GaSb in F$\bar{4}$3m, at the lattice parameters of InSb by PBEsol+D3(BJ) -> polycrystalline shear modulus in the Voigt-Reuss-Hill approximation 24.27 GPa, Hill-averaged Young's modulus 51.89 GPa, stiffness matrix element C11 46.07 GPa, stiffness matrix element C12 7.05 GPa, stiffness matrix element C44 28.09 GPa, ν (Hill average) 0.069; vs experimental value: unstrained GaSb (cubic, F-43m): Young's modulus 76 GPa (298 K); unstrained GaSb (phase not stated): shear modulus 34.2 GPa (isotropic average); unstrained GaSb (sphalerite, F-43m): Poisson's ratio 0.3
κ-Co$_{3}$AlC in Pm$\bar{3}$m by SevenNet-0 (machine-learned potential) -> polycrystalline shear modulus in the Voigt-Reuss-Hill approximation 80.94 GPa, Hill-averaged Young's modulus 216.9 GPa, stiffness matrix element C11 354.9 GPa, stiffness matrix element C12 161.8 GPa, stiffness matrix element C44 71.95 GPa, ν (Hill average) 0.340
GaAlInP3 in P3m1 by PET-MAD-S 1.6 (machine-learned potential) -> polycrystalline shear modulus in the Voigt-Reuss-Hill approximation 40.08 GPa, Hill-averaged Young's modulus 101.7 GPa, stiffness matrix element C11 133.6 GPa, stiffness matrix element C12 46.34 GPa, stiffness matrix element C13 38.19 GPa, stiffness matrix element C33 148.9 GPa
RuFeSi$_{4}$ in R$\bar{3}$m by PET-OMat-S (machine-learned potential) -> polycrystalline shear modulus in the Voigt-Reuss-Hill approximation 38.40 GPa, Hill-averaged Young's modulus 107.2 GPa, stiffness matrix element C11 204.3 GPa, stiffness matrix element C12 139.7 GPa, stiffness matrix element C13 157.9 GPa, stiffness matrix element C33 243.2 GPa
ordered Ga$_{0.25}$In$_{0.75}$N in P$\bar{4}$3m by PBEsol+D3(BJ) (remark: doubtful) -> polycrystalline shear modulus in the Voigt-Reuss-Hill approximation 57.91 GPa, Hill-averaged Young's modulus 154.3 GPa, stiffness matrix element C11 195.5 GPa, stiffness matrix element C12 132.8 GPa, stiffness matrix element C44 87.26 GPa, ν (Hill average) 0.333
LaAlO$_{3}$ in Imma by PBE+D3 (remark: doubtful: the cell is unstable against strain in DFT) -> polycrystalline shear modulus in the Voigt-Reuss-Hill approximation 87.98 GPa, Hill-averaged Young's modulus 227.3 GPa, ν (Hill average) 0.292, longitudinal wave velocity of the polycrystalline aggregate 6.809 km/s, polycrystalline transverse sound velocity 3.693 km/s, Debye temperature from elastic constants 551.4 K
AlN in P63/mmc, started as NiAs type by rev-vdW-DF2 -> polycrystalline shear modulus in the Voigt-Reuss-Hill approximation 181.1 GPa, Hill-averaged Young's modulus 435.7 GPa, total energy per atom referenced to the zinc-blende (B3) structure 296.7 meV atom⁻¹, ν (Hill average) 0.203, longitudinal wave velocity of the polycrystalline aggregate 11.07 km/s; vs experimental value: AlN (P63mc): shear modulus 128 GPa (isotropic average), Young's modulus 300 GPa (ceramic, 95% purity, zero open porosity), Poisson's ratio 0.238 (ceramic, hot pressed, 1% porosity), longitudinal speed of sound 10400 m/s (single crystal, thickness extensional mode)
wurtzite BeTe by GFN1-xTB (tight binding) -> polycrystalline shear modulus in the Voigt-Reuss-Hill approximation 59.05 GPa, Hill-averaged Young's modulus 144.8 GPa, stiffness matrix element C11 172.7 GPa, stiffness matrix element C12 53.46 GPa, stiffness matrix element C13 35.14 GPa, stiffness matrix element C33 201.4 GPa
ordered Mg$_{0.5}$Zn$_{0.5}$F$_{2}$ in Cmmm by PBE -> polycrystalline shear modulus in the Voigt-Reuss-Hill approximation 41.06 GPa, Hill-averaged Young's modulus 107.8 GPa
Sn$_{2}$SiGeO$_{8}$ in Immm by rigid-ion Morse (force field) -> polycrystalline shear modulus in the Voigt-Reuss-Hill approximation 129.4 GPa, Hill-averaged Young's modulus 331.9 GPa, ν (Hill average) 0.282, longitudinal wave velocity of the polycrystalline aggregate 8.273 km/s, polycrystalline transverse sound velocity 4.560 km/s, Debye temperature from elastic constants 694.0 K
RbLaGe2O6 in P4/mmm by MACE-MPA-0 (machine-learned potential) -> polycrystalline shear modulus in the Voigt-Reuss-Hill approximation 106.6 GPa, Hill-averaged Young's modulus 261.9 GPa, stiffness matrix element C11 265.9 GPa, stiffness matrix element C12 106.0 GPa, stiffness matrix element C13 112.7 GPa, stiffness matrix element C33 253.5 GPa
ZrTiS$_{2}$Se$_{2}$ in P3m1 by LDA (remark: doubtful) -> polycrystalline shear modulus in the Voigt-Reuss-Hill approximation 25.97 GPa, Hill-averaged Young's modulus 65.52 GPa, stiffness matrix element C11 122.9 GPa, stiffness matrix element C12 30.33 GPa, stiffness matrix element C13 18.16 GPa, stiffness matrix element C33 60.34 GPa
AgCuAl$_{2}$S$_{4}$ in I$\bar{4}$ by PET-MAD-S 1.6 (machine-learned potential) -> polycrystalline shear modulus in the Voigt-Reuss-Hill approximation 25.35 GPa, Hill-averaged Young's modulus 68.22 GPa, stiffness matrix element C11 95.71 GPa, stiffness matrix element C12 62.84 GPa, stiffness matrix element C13 63.04 GPa, stiffness matrix element C33 93.37 GPa
Se in P3121 by PBE+D3 -> polycrystalline shear modulus in the Voigt-Reuss-Hill approximation 13.77 GPa, Hill-averaged Young's modulus 33.47 GPa, stiffness matrix element C11 23.29 GPa, stiffness matrix element C12 6.51 GPa, stiffness matrix element C13 18.28 GPa; vs experimental value: Se (amorphous): shear modulus 3.69 GPa (derived from measured elastic constants), Young's modulus 9.62 GPa
HfNF in F-43m by PBE+U -> polycrystalline shear modulus in the Voigt-Reuss-Hill approximation 93.88 GPa, Hill-averaged Young's modulus 249.2 GPa, stiffness matrix element C11 474.0 GPa, stiffness matrix element C12 123.3 GPa, stiffness matrix element C44 60.12 GPa
HfSi$_{2}$O$_{6}$ in C2 by AM05 -> polycrystalline shear modulus in the Voigt-Reuss-Hill approximation 14.29 GPa, Hill-averaged Young's modulus 35.20 GPa
TiTaCN in P4/mmm by MACE-MPA-0 (machine-learned potential) -> polycrystalline shear modulus in the Voigt-Reuss-Hill approximation 177.5 GPa, Hill-averaged Young's modulus 446.9 GPa, stiffness matrix element C11 566.8 GPa, stiffness matrix element C12 250.1 GPa, stiffness matrix element C13 131.6 GPa, stiffness matrix element C33 622.2 GPa
Cu$_{2}$O in Pn$\bar{3}$m by PBE -> polycrystalline shear modulus in the Voigt-Reuss-Hill approximation 8.06 GPa, Hill-averaged Young's modulus 23.60 GPa, stiffness matrix element C11 122.9 GPa, stiffness matrix element C12 104.8 GPa, stiffness matrix element C44 7.46 GPa; vs experimental value: shear modulus 10.35 GPa (cuprite), Young's modulus 30.1 GPa, C11 121 GPa, C12 100.3 GPa (pulse-echo), C44 12.14 GPa (293 K, ultrasonic pulse echo)
Cd2Mg3Se2Te3 in Cm by SevenNet-l3i5 (machine-learned potential) -> polycrystalline shear modulus in the Voigt-Reuss-Hill approximation 13.13 GPa, Hill-averaged Young's modulus 35.02 GPa, ν (Hill average) 0.334, longitudinal wave velocity of the polycrystalline aggregate 3.496 km/s, polycrystalline transverse sound velocity 1.745 km/s, Debye temperature from elastic constants 183.0 K
Pb$_{3}$CGe$_{2}$ in Cm by PET-MAD-S 1.6 (machine-learned potential) -> polycrystalline shear modulus in the Voigt-Reuss-Hill approximation 21.65 GPa, Hill-averaged Young's modulus 57.00 GPa
ordered AlP$_{0.5}$As$_{0.5}$ in P$\bar{4}$m2 by PBE -> polycrystalline shear modulus in the Voigt-Reuss-Hill approximation 43.38 GPa, Hill-averaged Young's modulus 109.1 GPa, stiffness matrix element C11 141.1 GPa, stiffness matrix element C12 28.80 GPa, stiffness matrix element C13 54.83 GPa
ordered Ga$_{0.5}$Al$_{0.5}$Sb in Pmc2$_{1}$ by MACE-MPA-0 (machine-learned potential) -> polycrystalline shear modulus in the Voigt-Reuss-Hill approximation 25.75 GPa, Hill-averaged Young's modulus 66.16 GPa
zincblende AlSb, at the lattice parameters of GaSb by r²SCAN -> polycrystalline shear modulus in the Voigt-Reuss-Hill approximation 32.64 GPa, Hill-averaged Young's modulus 83.34 GPa, stiffness matrix element C11 92.12 GPa, stiffness matrix element C12 47.12 GPa, stiffness matrix element C44 41.89 GPa; vs experimental value: unstrained AlSb (F-43m): shear modulus 33 GPa (polycrystal, 298 K), Young's modulus 83 GPa (polycrystal, 298 K), C11 89.4 GPa (300 K); unstrained AlSb (ZnS type, F-43m): C12 44.2 GPa (single crystal, adiabatic); unstrained AlSb (zinc blende, F-43m): C44 40.76 GPa (300 K)
Au$_{2}$PdIn$_{3}$Sn$_{6}$ in Cm by MACE-MPA-0 (machine-learned potential) -> polycrystalline shear modulus in the Voigt-Reuss-Hill approximation 7.90 GPa, Hill-averaged Young's modulus 22.42 GPa
LaRe$_{3}$Si$_{2}$ in P6/mmm by SevenNet-l3i5 (machine-learned potential) (remark: doubtful: it relaxed to a cell whose proportions differ from the given one's by over 8%) -> polycrystalline shear modulus in the Voigt-Reuss-Hill approximation 45.19 GPa, Hill-averaged Young's modulus 126.4 GPa, stiffness matrix element C11 252.9 GPa, stiffness matrix element C12 182.5 GPa, stiffness matrix element C13 173.1 GPa, stiffness matrix element C33 313.0 GPa
PbTiO$_{3}$ in Pm$\bar{3}$m, at the lattice parameters of PbZrO$_{3}$ by PET-OMat-S (machine-learned potential) -> polycrystalline shear modulus in the Voigt-Reuss-Hill approximation 50.11 GPa, Hill-averaged Young's modulus 124.3 GPa, stiffness matrix element C11 117.5 GPa, stiffness matrix element C12 61.17 GPa, stiffness matrix element C44 73.67 GPa, ν (Hill average) 0.241; vs experimental value: unstrained PbTiO3 (P4mm): Young's modulus 81 GPa (298 K); unstrained PbTiO3 (cubic paraelectric, Pm-3m): C11 234 GPa (783 K), C44 62 GPa (783 K); unstrained PbTiO3 (tetragonal perovskite, P4mm): Poisson's ratio 0.2
Hf$_{4}$VN$_{5}$ in R$\bar{3}$m by PET-OMat-S (machine-learned potential) -> polycrystalline shear modulus in the Voigt-Reuss-Hill approximation 136.6 GPa, Hill-averaged Young's modulus 345.6 GPa, stiffness matrix element C11 409.0 GPa, stiffness matrix element C12 149.7 GPa, stiffness matrix element C13 172.5 GPa, stiffness matrix element C33 402.2 GPa
TaNb$_{2}$N$_{3}$ in Cm by PBE -> polycrystalline shear modulus in the Voigt-Reuss-Hill approximation 238.8 GPa, Hill-averaged Young's modulus 573.9 GPa, ν (Hill average) 0.202, longitudinal wave velocity of the polycrystalline aggregate 7.862 km/s, polycrystalline transverse sound velocity 4.807 km/s
CoTiAl in I4mm by MACE-MPA-0 (machine-learned potential) -> polycrystalline shear modulus in the Voigt-Reuss-Hill approximation 52.69 GPa, Hill-averaged Young's modulus 139.9 GPa, stiffness matrix element C11 212.5 GPa, stiffness matrix element C12 103.1 GPa, stiffness matrix element C13 111.6 GPa, stiffness matrix element C33 153.6 GPa
HfMoN$_{2}$ in P$\bar{6}$m2 by PET-OMAD-S (machine-learned potential) -> polycrystalline shear modulus in the Voigt-Reuss-Hill approximation 71.56 GPa, Hill-averaged Young's modulus 195.3 GPa, stiffness matrix element C11 338.1 GPa, stiffness matrix element C12 240.0 GPa, stiffness matrix element C13 119.0 GPa, stiffness matrix element C33 533.8 GPa
HfO$_{2}$ in P4$_{2}$/nmc by AM05 -> polycrystalline shear modulus in the Voigt-Reuss-Hill approximation 74.65 GPa, Hill-averaged Young's modulus 200.3 GPa, stiffness matrix element C11 401.1 GPa, stiffness matrix element C12 241.7 GPa, stiffness matrix element C13 79.10 GPa; vs experimental value: HfO2 (P21/c): shear modulus 109.2 GPa (powder, sonic resonance at room temperature); HfO2 (monoclinic, P21/c): Young's modulus 240 GPa (298 K)
ordered Mg$_{0.25}$Cd$_{0.75}$S in P3m1 by PBE -> polycrystalline shear modulus in the Voigt-Reuss-Hill approximation 17.66 GPa, Hill-averaged Young's modulus 47.79 GPa, stiffness matrix element C11 79.20 GPa, stiffness matrix element C12 45.01 GPa, stiffness matrix element C13 38.03 GPa